DFT results

| Crystal | Space group | lab value | Method | Volume [Å³ per atom] |
|---|---|---|---|---|
| Al2GeS | I-42d | - | hybrid DFT (HSE06) | 22 |
| tetragonal Ca₅Ge₃F | I4/mcm | - | DFT (r2SCAN) | 24 |
| orthorhombic Co₂P | - | volume = 10.92 Å³/atom (diffraction) | DFT (r2SCAN) | 11 |
| monoclinic AgSbCl₄ | P2/c | - | r2SCAN+rVV10 | 27 |